Computed values

At the PET-OMat-S (machine-learned potential) level, Hf3ZrO8 (P2/m) (remark: without LO-TO splitting) shows a highest phonon wavenumber at q = 0 (without LO–TO splitting) of 768 1/cm.
At the HSE12s level, hexagonal VSi₂ shows a volume per atom of 12.3 A^3/atom. In the lab, it shows a volume of 12.82 Å³/atom (diffraction).
According to GGA-PBEsol, tetragonal Ta-Rh-Al compound TaRh₂Al₃ (#123) (remark: without LO-TO splitting) has a highest phonon wavenumber at q = 0 (without LO–TO splitting) of 396 1/cm.
According to PET-OMAD-S (machine-learned potential), trigonal Cd₃Zn₃S₂Te₄ (#156) has a softest optical mode frequency at q = 0 (negative if unstable) of 22.01 1/cm.
At the GGA-PBEsol level, rhombohedral CsNdO₂ (cesium neodymium oxide) (#166) shows a net spin moment of 0.75 μB/atom.
According to HSE, Föppl-structure LiO (under biaxial strain of -0.8% in the (101̄0) plane) has a theoretical electronic band gap of 4.27 eV. Measurements on unstrained LiO (P63/mmc) find an optical gap of 3.0 eV (powder, 295 K, UV/Vis diffuse reflectance).
According to rVV10, hexagonal InTe (indium telluride) (#187) has a softest optical mode frequency at q = 0 (negative if unstable) of 17.92 1/cm.
According to r²SCAN, Ga2MoWO8F2 (P-4m2) (+0.8% uniaxial strain along [100]) has an E(ε) − E(0) of 0.491 meV per atom and a uniaxial stress (tension positive) of 1.508 GPa.
At the PET-OMat-S (machine-learned potential) level, tetragonal TiNbN (titanium niobium nitride) (#129) shows a Hill-averaged shear modulus GH of 100.1 GPa, a polycrystalline Young's modulus (Hill) of 259.8 GPa, an elastic stiffness c11 of 361.3 GPa, an elastic stiffness c12 of 126.6 GPa, an elastic stiffness c13 of 151.1 GPa and an elastic stiffness c33 of 347.0 GPa.
At the PBEsol+SOC level, tetragonal Fe-Sn compound FeSn₂ (#140) (remark: not the ground state) shows a DOS within ~0.4 eV of EF of 0.672 states/eV per atom, a highest spin moment of any atom of 1.820 μ_B and a largest orbital moment magnitude on any atom of 0.059 μ_B. Measurements on it find an ordered moment of 1.7 μB (for Fe, 5 K, magnetic structure in MAGNDATA).
At the PET-MAD-S 1.6 (machine-learned potential) level, monoclinic Ti-Cu compound Ti₂Cu (#11) (remark: doubtful) shows a volume per atom of 15.1 A^3/atom.
According to HSE12s, hexagonal Hf₂PbN (hafnium lead nitride) (#194) has a theoretical electronic band gap of 0.00 eV.
At the HSE level, trigonal Cd₅HgSe₄Te₂ (#156) shows an effective mass of electrons of 0.08 m₀.
At the HSE level, HfTi2NbN4 (Pmm2) (on the lattice of HfZr2NbN4) shows a DOS within ~0.2 eV of EF of 0.427 states/eV per atom.
According to GGA-PBEsol, cubic IrPdSi (iridium palladium silicide) (#216) has a formation energy per atom of -0.62 eV/atom.
At the PET-MAD-S 1.6 (machine-learned potential) level, tetragonal Ta-In compound Ta₃In (#123) shows a Hill-averaged shear modulus GH of 60.80 GPa, a polycrystalline Young's modulus (Hill) of 159.7 GPa, an elastic stiffness c11 of 186.6 GPa, an elastic stiffness c12 of 112.2 GPa, an elastic stiffness c13 of 120.2 GPa and an elastic stiffness c33 of 212.2 GPa.
According to GGA-PBEsol, hexagonal Au-Ag-In compound Au₃Ag₂In (#187) has a ρ(300 K) of 6.2 μΩ·cm.
At the HSE level, tetragonal SnSe₂ (tin selenide) (#122) (-4.5% [110] uniaxial strain) shows a volume per atom of 32.6 A^3/atom. In experiments on unstrained SnSe2 (P-3m1), the volume is 25.74 Å³/atom (diffraction).
According to r²SCAN, monoclinic ZnHg₂S₃ (zinc mercury sulfide) (#9) has a volume per atom of 23.6 A^3/atom.
At the SevenNet-0 (machine-learned potential) level, Rb2ZnO2 (Ibam) shows a Hill-averaged shear modulus GH of 8.26 GPa, a polycrystalline Young's modulus (Hill) of 22.76 GPa, a ν_VRH of 0.378, a polycrystalline longitudinal elastic wave velocity vl of 3.055 km/s, a polycrystalline transverse sound velocity of 1.355 km/s and a Debye temperature ΘD from the average sound velocity of 168.2 K.
According to GGA-PBEsol, hexagonal CsGdS₂ (cesium gadolinium sulfide) (#194) has a net spin moment of 1.75 μB/atom.
According to HSE06+D3(BJ), monoclinic In₂Al₄Se₅S (#8) has a compression modulus of 31 GPa.
According to HSE, tetragonal Ti-Ni-Ru compound TiNiRu₅ (#123) has a compression modulus of 251 GPa.
At the SevenNet-l3i5 (machine-learned potential) level, rhombohedral Sr₂Ir₃Ge (strontium iridium germanide) (#166) shows a softest optical mode frequency at q = 0 (negative if unstable) of 15.29 1/cm.